Within PBE, Cd4P6ICl (C2, No. 5) (under biaxial strain of +1.6% in the (010) plane, other dimensions fixed) is found to have a mean electron effective mass of 0.33 electron masses. Within rev-vdW-DF2, TaWMo2Te8 (P3m1, No. 156) is found to have a density of 8.473 g/cm³, a mean distance to the nearest neighbour of 2.751 Å, a lattice constant a of 3.569 Å and a mean distance from the Te site to its 3 nearest neighbours of 2.751 Å. Within optB88-vdW, TiTaC2 (R-3m, No. 166) is found to have a volume of 10.7 Å³ per atom. Sc2GeSiO7 (Cm, No. 8) was studied in PBE, where its lattice constant a equals 6.563 Å, its lattice constant b equals 8.690 Å, its lattice constant c equals 4.863 Å, its density equals 3.716 g/cm³, its mean distance to the nearest neighbour equals 1.764 Å and its β of the conventional cell equals 102.8 °. Pb2ZrTiO6 (Pmm2, No. 25) was studied in LDA, where its theoretical smallest direct gap equals 2.187 eV. Within mBJ, ZnSnPAs (I212121, No. 24) (+0.75% uniaxial strain parallel to [001]) is found to have a theoretical band gap of 1.15 eV. Within GFN1-xTB (tight binding), W2Mo2S3Se5 (P3m1, No. 156) (under biaxial strain of +1.6% in the (0001) plane, other dimensions fixed) is found to have a theoretical band gap of 0.17 eV. Within r2SCAN, CsOs2O6 (Fd-3m, No. 227) (P = 6 GPa) is found to have a volume of 14.0 Å³ per atom. Within PW91, Mg4CdZnAs4 (Pm, No. 6) (remark: doubtful: it includes the strain energy of another functional's geometry) is found to have a formation energy of -0.47 eV per atom. LaScAl2O6 (R32) was studied in MACE-MPA-0 (machine-learned potential) (remark: without LO-TO splitting), where its highest zone-center phonon frequency equals 737 cm⁻¹. BAl3N4 (Pmm2) was studied in PBE, where its lowest optical phonon at the zone centre (negative if imaginary) equals 205.2 cm⁻¹. Fe7Ge4 (P-6m2) (-1% biaxial strain in the (11-20) plane) was studied in PBE, where its lattice constant a equals 4.042 Å, its lattice constant c equals 9.846 Å, its density equals 8.052 g/cm³, its mean distance to the nearest neighbour equals 2.374 Å, its shortest distance from Ge to its first shell of neighbours equals 2.330 Å and its longest distance from Ge to its first shell of neighbours equals 2.695 Å. HfNb5C3N3 (Cm, No. 8) was studied in PBEsol, where its volume equals 11.0 Å³ per atom. Experiment gives CaSiO3 (pseudo-wollastonite) a formation enthalpy of -1628.4 kJ/mol (298 K). CaSiO3 (R-3c) was studied in PBE, where its formation energy equals -2.80 eV per atom. Experiment gives unstrained SiO2 (P63/mmc) a volume of 15.23 Å³/atom (diffraction). beta-tridymite SiO2 (P63/mmc) (-1.2% uniaxial strain along [11-20]) was studied in PET-OMAD-S (machine-learned potential), where its volume equals 17.1 Å³ per atom. SnSiO4 (C2, No. 5) was studied in PBE, where its mean electron effective mass equals 0.64 electron masses.